At the SevenNet-l3i5 (machine-learned potential) level, LuTeF (R-3m) shows a bulk modulus of 57 GPa.
At the PBEsol+D3 level, LiAsBr4 (C2/m) shows a bulk modulus of 25 GPa.
According to PET-MAD-S 1.6 (machine-learned potential), SrCaPCl (P4/mmm) has a bulk modulus of 44 GPa.
According to MACE-MPA-0 (machine-learned potential), Ta3Se8 (R-3) has a bulk modulus of 34 GPa.
According to SevenNet-0 (machine-learned potential), SnGeSiO6 (Cc) has a bulk modulus of 81 GPa.
At the LDA level, KMgBi (P4/nmm) shows a bulk modulus of 26 GPa.
At the PBE+D3(BJ) level, Sb (Pm-3m) shows a bulk modulus of 65 GPa. Experiment gives Sb (R-3m) a bulk modulus of 39.7 GPa.
According to SevenNet-l3i5 (machine-learned potential), InAlO3 (R3) has a bulk modulus of 154 GPa.
According to PET-OMat-S (machine-learned potential), ordered Sc0.8Al0.2N (R-3m) has a bulk modulus of 199 GPa.
According to EAM (force field), TaW (Cmmm) has a bulk modulus of 248 GPa.
According to PBE, CsCl-type LiAg has a bulk modulus of 43 GPa.
According to r2SCAN, BaLi2Se2 (I4/mmm) has a bulk modulus of 40 GPa.
According to PBE+D4, body-centered cubic Na has a bulk modulus of 8 GPa. In experiments on it, the bulk modulus is 6.6 GPa (bcc, single crystal, 300 K, adiabatic).
At the MACE-MPA-0 (machine-learned potential) level, HfMg2 (Fd-3m) shows a bulk modulus of 74 GPa.
At the MACE-MPA-0 (machine-learned potential) level, Ni (Fm-3m) shows a bulk modulus of 216 GPa. In the lab, Ni (Fm-3m) shows a bulk modulus of 187.6 GPa (0 K).
According to PBEsol, HgPbSe2 (P4/mmm) has a bulk modulus of 59 GPa.
At the GFN1-xTB (tight binding) level, C7Si (P3m1) shows a bulk modulus of 398 GPa.
At the SevenNet-0 (machine-learned potential) level, TiSiN2O (Cm) shows a bulk modulus of 122 GPa.
At the LDA level, RuAl (P2_13) shows a bulk modulus of 215 GPa. As measured, RuAl (Pm-3m) has a bulk modulus of 208 GPa (polycrystal, experimental column of Table 8).
At the PBE level, ordered Cd0.5Hg0.5S0.5Te0.5 (R3m) shows a bulk modulus of 40 GPa.
At the MACE-MPA-0+D3(BJ) (machine-learned potential) level, ScGa3O6 (R3) shows a bulk modulus of 190 GPa.
According to PET-OMAD-S (machine-learned potential), K2LiSb (Cmcm) has a bulk modulus of 15 GPa.
At the AM05 level, Ge-III shows a bulk modulus of 57 GPa. When it is measured, the bulk modulus is 76 GPa (Ge-III, st12, pressure derivative fixed at 5, compression).
According to PET-MAD-S 1.6 (machine-learned potential), In3PSb2 (I-4m2) has a bulk modulus of 49 GPa.